First-principles data

ferroelectric LiTaO3 (R3c), +1.5% biaxial strain in the (0001) plane by DFT (PBEsol) → lowest optical-branch frequency at the BZ center (negative for an imaginary mode) 134.9 cm-1, mean phonon thermal conductivity κph at a temperature of 300 K 4.535 W/(m K), in-plane (⊥ c) lattice thermal conductivity at room temperature 4.057 W/(m K), c-axis lattice thermal conductivity at room temperature 5.490 W/(m K), directionally averaged lattice thermal conductivity at room temperature without isotope scattering 4.541 W/(m K) [observed: unstrained LiTaO3 (R3c): thermal conductivity = 4.2 W/(m K) (single crystal), thermal conductivity = 4.4 W/(m K) (298 K)]
monoclinic GeTiO4 (Cc, #9), under biaxial strain of +1% in the (100) plane by DFT (PBEsol) → volume per atom 21.4 Å³ per atom
orthorhombic BaSrAg4 (Immm, #71) by DFT (PBEsol) → Debye temperature ΘD from the average sound velocity 180.1 K
HfTi3P2 (I4mm) by DFT (PBEsol) (remark: without LO-TO splitting) → ω_max(Γ) 402 cm-1
ZrTi3Mo6Cr2 (R3m) by BEEF-vdW → calculated VBM–CBM gap 0.00 eV
tetragonal SrYGa4 (I-4m2, #119) by SevenNet-0 (machine-learned potential) → incompressibility 52 GPa
cubic VInF3 (Pm-3m, #221), under biaxial strain of -2% in the (111) plane by HSE06 hybrid DFT → calculated VBM–CBM gap 2.30 eV
orthorhombic Ba2Sc2AsP (Imma, #74) by HSE06 hybrid DFT → calculated VBM–CBM gap 0.00 eV
PbAs2Te4 (R-3m) by HSEsol → calculated lowest direct bandgap 0.862 eV
cubic TaHf3C4 (Pm-3m, #221) by WC → volume per atom 11.9 Å³ per atom
ScGaAl2N4 (Pmm2) by DFT (PBEsol) → lowest optical-branch frequency at the BZ center (negative for an imaginary mode) 149.2 cm-1, mean electronic dielectric constant ε∞ 5.652, long-wavelength refractive index n∞ averaged over polarisation directions 2.377
Cu2CdSnSe3Te (Cm), -1% biaxial strain in the (010) plane by BEEF-vdW → E(ε) − E(0) 1.443 meV atom⁻¹, ⟨σ∥⟩ (tension positive) -0.802 GPa
tetragonal GeSe (germanium(II) selenide) (I4/m, #87) by DSH+SOC → calculated VBM–CBM gap 1.60 eV [observed: GeSe (Pnma): band gap = 1.2 eV (optical)]
tetragonal LaPtGe (I4_1md, #109) by vdW-DF-cx → electronic density of states near the Fermi level (within about 0.2 eV) 0.628 states/eV per atom
rhombohedral ScZn2SbO6 (R3, #146) by SCAN+rVV10 (remark: doubtful: it includes the strain energy of another functional's geometry) → formation energy -2.27 eV/atom
orthorhombic InAl2P3 (Imm2, #44) by HSE06 hybrid DFT → calculated VBM–CBM gap 2.23 eV